First-principles data

hybrid DFT (HSE06) predicts that Li2BaCaSbAs (C2/m) has a volume of 25.7 Å³ per atom.

r2SCAN+D3(BJ) gives monoclinic Mo3S2SeTe3 (Cm) (at a pressure of 6 GPa) a lattice constant a of 12.73 Å, a lattice constant b of 3.320 Å, a lattice constant c of 10.23 Å, a density of 7.526 g/cm³, a mean distance to the nearest neighbour of 2.493 Å and a shortest distance from Mo to its first shell of neighbours of 2.368 Å.

r2SCAN+D3(BJ)+SOC gives tetragonal BaSc2AgZn intermetallic (I4mm) a calculated band gap of 0.00 eV.

hybrid DFT (HSE06) predicts that trigonal Nb2W3Ta4 intermetallic (P-3m1) has a formation energy of -0.06 eV per atom.

DFT (PBEsol) gives tetragonal rubidium lithium cadmium selenide RbLiCdSe2 (I-4m2) an elastic Debye temperature of 188.8 K.

hybrid DFT (HSE06) predicts that Ruddlesden-Popper Ba2ZrO4 (ε_biax = -1.5% in the (001) plane) has a volume of 16.5 Å³ per atom. Experimentally, unstrained Ba2ZrO4 (I4/mmm) has a volume of 17.16 Å³/atom (diffraction).

DFT (r2SCAN) predicts that tetragonal ordered CuGa0.5Al0.5Te2 (I-4) (remark: without LO-TO splitting) has a highest zone-center phonon frequency of 303 cm⁻¹.

hybrid DFT (HSE06) gives tetragonal CdSiP2 (I-42d) (ε_biax = -0.5% in the (001) plane) a calculated smallest direct gap of 2.083 eV. When unstrained CdSiP2 (I-42d) is measured, the smallest direct gap is 2.71 eV (300 K, reflectance spectra).

HSE06+D3(BJ) gives monoclinic ordered In0.25Ga0.75Te0.25Se0.75 (Cm) a calculated band gap of 1.19 eV.

PET-OMAD-S (machine-learned potential) gives tetragonal indium aluminum antimonide InAl2Sb3 (I-4m2) a volume of 30.8 Å³ per atom.

hybrid DFT (HSE06) gives tetragonal Al2At3 (I4_1/amd) a calculated band gap of 0.00 eV.

PET-OMat-S (machine-learned potential) gives trigonal Nb4CP2N (P-3m1) an elastic constant C44 of 149.2 GPa, a Poisson's ratio (Hill average) of 0.303, a longitudinal speed of sound in a polycrystal of 6.853 km/s, a transverse speed of sound in a polycrystal of 3.643 km/s and an elastic Debye temperature of 505.8 K.

DFT (LDA) predicts that antiperovskite Sr3NSb (remark: doubtful: the gap is so narrow that the bands may be crossed or inverted) has a calculated band gap of 0.11 eV. Experimentally, it has a band gap of 1.15 eV (powder, diffuse reflectance).

OFR2 predicts that tetragonal barium lanthanum silver oxide BaLaAgO4 (I4mm) has a volume of 15.2 Å³ per atom.

DFT (r2SCAN) predicts that tetragonal mercury tin nitride HgSnN2 (I-42d) (lattice fixed to that of CdSnN2) has a lowest optical phonon at the zone centre (negative if imaginary) of 53.48 cm⁻¹.

PBEsol+D3(BJ) gives In4TeSeS2 (Cm) a hole mass (harmonic mean over directions) of 0.159 m_e.